{"compound": "HfMn2Ga5", "space_group": "I4/mmm", "method": "r2SCAN", "enthalpy of formation [eV/atom]": -0.32}
{"compound": "Ti3Si2", "space_group": "P4/mbm", "method": "r2SCAN, from the optical spectrum", "plasma frequency of the conduction electrons [eV]": 3.46}
{"compound": "Cr4Ti2O9", "space_group": "Cc", "method": "r2SCAN+U", "bulk modulus B0 [GPa]": 214}
{"compound": "MnGa2Se4", "space_group": "I-42m", "experiment": "MnGa2Se4 (I-4): band gap 2.5 eV (single crystal, 298 K, optical absorption edge)", "method": "r2SCAN", "calculated VBM–CBM gap [eV]": 1.25}